1. MoRu3 (P-6m2): LDA average volume per atom 14 Å³ per atom
2. c-boron nitride: PBEsol crystal density 3.510 g/cm3, mean distance to the closest neighbouring atom 1.562 Å, lattice parameter a 3.608 Å, average of the 4 shortest interatomic distances from the N site 1.562 Å [experiment: density = 3480 kg/m³, or 3.48 g/cm³ (cubic (β)), a = 3.615 Å (zinc blende, high-pressure form)]
3. BPSe4 (I-4): r2SCAN me* 0.85 m0
4. Cu3AsS4 (I-42m), on the lattice of Cu3SbS4: PBEsol (remark: doubtful) room-temperature resistivity 92 uOhm cm
5. AlBP2 (P-4m2): PET-OMat-S (machine-learned potential) average volume per atom 16 Å³ per atom
6. cubic titanium carbide: vdW-DF-cx average volume per atom 10 Å³ per atom [experiment: volume = 10.13 Å³/atom (diffraction)]
7. Ta2VNbC2 (P3m1): optB88-vdW calculated VBM–CBM gap 0.0 eV
8. Sc2GaAlN4 (R3m): PBEsol wavenumber of the lowest-lying optical phonon at the Brillouin zone centre (negative if imaginary) 116.8 cm-1, mean high-frequency relative permittivity 9.198, long-wavelength index of refraction (isotropic average) 3.033
9. antifluorite lithium selenide (Fm-3m), at a pressure of 6 GPa: PW91 average volume per atom 16 Å³ per atom [experiment: Li2Se (Fm-3m) at ambient pressure: volume = 18.05 Å³/atom (diffraction)]
10. NbSiC2 (P63mc): PBEsol (remark: without LO-TO splitting) maximum zone-center phonon frequency (no LO-TO splitting) 707 cm-1
11. AuPd2AgSn2 (P-3m1), on the lattice of AuPd2InSn2: PBEsol average DOS within approximately ±0.2 eV of the Fermi level 0.379 states/eV per atom, polarization-averaged intraband plasma energy 6.458 eV, unscreened plasma energy in the basal plane 6.764 eV, intraband plasma energy for polarisation parallel to the c axis 5.796 eV, direction-averaged ρλ 11.45 10⁻¹⁶ Ω m², resistivity–mean free path product in the basal plane 10.61 10⁻¹⁶ Ω m²
12. tetragonal LaC2 (I4/mmm), at 4 GPa: PET-OMat-S (machine-learned potential) (remark: without LO-TO splitting) maximum zone-center phonon frequency (no LO-TO splitting) 1658 cm-1